DFT results

ScYAl2O6 (R32) was studied in PBEsol, where its mean atomic volume equals 9.7 Å³ per atom.
Within SevenNet-l3i5 (machine-learned potential), Hf3Mo3Sn2 (R32) (-1.2% biaxial strain parallel to (11-20)) is found to have a mean atomic volume of 18.7 Å³ per atom.
Within PBEsol, ZrSn3S8 (R-3m) (+1.5% biaxial strain parallel to (0001)) is found to have a mean atomic volume of 23.6 Å³ per atom.
rocksalt indium(III) antimonide (Fm-3m) (+0.5% biaxial strain parallel to (001)) was studied in LDA, where its mean atomic volume equals 26.6 Å³ per atom. Experiment gives unstrained InSb (F-43m) a volume of 33.85 Å³/atom (diffraction).
bütschliite K2CaC2O6 (-1.5% biaxial strain parallel to (0001)) was studied in PET-OMAD-S (machine-learned potential), where its mean atomic volume equals 13.4 Å³ per atom. In the lab, unstrained K2CaC2O6 (R-3m) shows a volume of 13.80 Å³/atom (diffraction).
AlIn2N3 (P-3m1) was studied in LAK, where its mean atomic volume equals 11.4 Å³ per atom.
Within PBEsol, Hf3Zr2N5 (R-3m) is found to have a mean atomic volume of 11.5 Å³ per atom.
Ga3AlP4 (Pmm2) (uniaxial strain ε = -1% along [001]) was studied in PBE, where its mean atomic volume equals 20.8 Å³ per atom.
Hf2ZrCN2 (P-3m1) was studied in PBE, where its mean atomic volume equals 12.1 Å³ per atom.
Na3LiI4 (R-3m) was studied in PET-MAD-S 1.6 (machine-learned potential), where its mean atomic volume equals 31.5 Å³ per atom.
B2 TiAu (Pm-3m) was studied in MACE-MPA-0 (machine-learned potential), where its mean atomic volume equals 17.5 Å³ per atom. Experimentally, it has a volume of 17.23 Å³/atom (diffraction).
Within LDA, magnesium silicon nitride (P3m1) is found to have a mean atomic volume of 10.6 Å³ per atom.
CsScV2O7 (Pmc21) was studied in PBE+U, where its mean atomic volume equals 13.3 Å³ per atom.
Within PBE, ScNi4Ge2 (P42/mnm) is found to have a mean atomic volume of 13.5 Å³ per atom.
Within PET-OMat-S (machine-learned potential), TaNbMo2Al12 (Pmmm) (+1.5% biaxial strain in the (001) plane) is found to have a mean atomic volume of 15.9 Å³ per atom.
Within PBEsol, rutile TiO2 (P42/mnm) (at 7.5 GPa) is found to have a mean atomic volume of 10.0 Å³ per atom. When TiO2 (P42/mnm) at ambient pressure is measured, the volume is 10.39 Å³/atom (300 K, diffraction).
Within PBEsol, D022 vanadium trialuminide is found to have a mean atomic volume of 14.5 Å³ per atom.
FeGa2Te4 (P-42m) (at a pressure of 1.5 GPa) was studied in PBEsol, where its mean atomic volume equals 28.0 Å³ per atom.
Within SevenNet-0 (machine-learned potential), Ta2Mo2CN3 (P4/mmm) (at a pressure of 8 GPa) is found to have a mean atomic volume of 10.5 Å³ per atom.
Within r2SCAN, KLaTi2O6 (Amm2) (at a pressure of 8 GPa) is found to have a mean atomic volume of 11.5 Å³ per atom.
Within MEAM (force field), Co2Ni5Al7 (P2/m) (+1.2% biaxial strain parallel to (010)) is found to have a mean atomic volume of 12.1 Å³ per atom.
BaNi2As2 (C2/m) was studied in PET-OMat-S (machine-learned potential), where its mean atomic volume equals 20.4 Å³ per atom.
Within MACE-MPA-0 (machine-learned potential), Rb3NbO8 (I-42m) (-1% biaxial strain parallel to (100)) is found to have a mean atomic volume of 17.5 Å³ per atom.
omega-phase titanium (at a pressure of 8 GPa) was studied in MEAM (force field), where its mean atomic volume equals 16.6 Å³ per atom. Measurements on Ti (P63/mmc) at ambient pressure find a volume of 17.66 Å³/atom (diffraction).
Within PBEsol, Zr3Ag (Pm-3m) (-0.5% biaxial strain parallel to (001)) is found to have a mean atomic volume of 20.4 Å³ per atom. Measurements on unstrained Zr3Ag (P4/mmm) find a volume of 20.78 Å³/atom (diffraction).
Na6Fe5Ag2O10 (P1) was studied in PBE+U, where its mean atomic volume equals 14.2 Å³ per atom.
Within PBE, Li2Al2SiGe3O12 (P1) (+0.8% uniaxial strain along [100]) is found to have a mean atomic volume of 10.8 Å³ per atom.
Within PBE, ScHf4N5 (I4/m) is found to have a mean atomic volume of 11.6 Å³ per atom.
RuNbO4 (Cmmm) was studied in MACE-MPA-0 (machine-learned potential), where its mean atomic volume equals 11.7 Å³ per atom.
Within SevenNet-0 (machine-learned potential), Mn3Al (Fm-3m) (remark: not the ground state) is found to have a mean atomic volume of 11.7 Å³ per atom.
Within optB88-vdW, bcc wolfram is found to have a mean atomic volume of 16.1 Å³ per atom. Experiment gives it a volume of 15.85 Å³/atom (298 K, diffraction).
Within PET-OMat-S (machine-learned potential), Rb4NCl (C2/m) (remark: doubtful: it relaxed to a cell whose proportions differ from the given one's by over 8%) is found to have a mean atomic volume of 53.3 Å³ per atom.